Computed values

Ba4Co3O9 (Cm) / r²SCAN+U / formation energy: -2.11 eV/atom
BaHfV2O8 (C2/m) / DFT-r2SCAN / formation energy: -3.10 eV/atom
Mn3F8 (P-1) / r²SCAN+U / computed least direct gap: 1.17 eV
Ba2PtO2 (I4/mmm) / DFT-r2SCAN / volume: 20.3 Å³/atom
BaCd2Bi2 (I4/mmm) / DFT-r2SCAN / magnetic moment: 0.00 μB/atom
FeO4Sb (I4_1md) / r²SCANh / magnetic moment: 0.00 μB/atom
pyrochlore KO3Ta / DFT-r2SCAN / formation energy: -2.88 eV/atom [measured: KO3Ta (perovskite, Pm-3m): formation enthalpy -1408 kJ/mol (powder, calorimetry)]
Sc2Cl3 (C2/m) / r²SCAN+rVV10 / formation energy: -2.08 eV/atom